Compound & Symmetry & Functional & Remark & Calculated band gap [eV] & experimental value \\
\hline
tetragonal Ag8Ba16O32PrSc7 & I4/mmm, no. 139 & r2SCAN meta-GGA & 4f levels left out & 2.28 & - \\
wurtzite BeO & P6$_{3}$mc, no. 186 & r2SCAN+rVV10 & - & 8.51 & band gap = 10.59 eV (ground-state structure, not zinc-blende) \\
Ta-Al compound Ta$_{8}$Al & I4/mmm, no. 139 & r2SCAN meta-GGA & - & 0.00 & - \\
niobium sulfide (Nb$_{3}$S$_{2}$) & I4/mmm, no. 139 & r2SCAN+D4 & - & 0.00 & - \\
Sb2TeS2 & R3m & optB86b-vdW & - & 0.63 & - \\
bismuth molybdenum oxide (Bi$_{2}$MoO$_{6}$) & Cmce, no. 64 & r2SCAN+rVV10 & - & 0.39 & Bi2MoO6 (Pca21): optical gap = 2.66 eV (powder, diffuse reflectance Tauc plot) \\
Rb2Ga2Sb2O7 & P-3m1 & HSE06 hybrid DFT & - & 4.56 & - \\
cesium bismuth selenide (CsBi$_{4}$Se$_{7}$) & C2/m, no. 12 & HSE06 hybrid DFT & - & 1.40 & - \\
molybdenum nickel phosphide (MoNiP) & P$\bar{6}$2m, no. 189 & r2SCAN meta-GGA & - & 0.00 & band gap = 0 eV (Fe2P type, a metal, no gap) \\
famatinite Cu$_{3}$SbS$_{4}$ & I$\bar{4}$2m, no. 121 & r2SCAN0 & - & 1.74 & band gap = 0.74 eV (famatinite, 298 K) \\
Cs$_{3}$Sb$_{2}$Br$_{9}$ & P$\bar{3}$m1, no. 164 & r2SCAN+rVV10 & - & 2.01 & optical gap = 2.52 eV (powder, absorption edge) \\
Sr2ScSbO6 & P21/c & HSE06 hybrid DFT & - & 5.71 & - \\
quartz-type GaAsO$_{4}$ & - & HSE06 hybrid DFT & - & 5.41 & - \\
thallium chloride (TlCl$_{2}$) & I4$_{1}$/a, no. 88 & evGW0 & - & 4.44 & - \\
manganese gallium tantalum fluoride (MnGa$_{7}$Ta$_{8}$F$_{48}$) & P1, no. 1 & r2SCAN meta-GGA & - & 1.13 & - \\
Sr2YOsO6 & P21/c & HSE06 hybrid DFT & - & 2.17 & - \\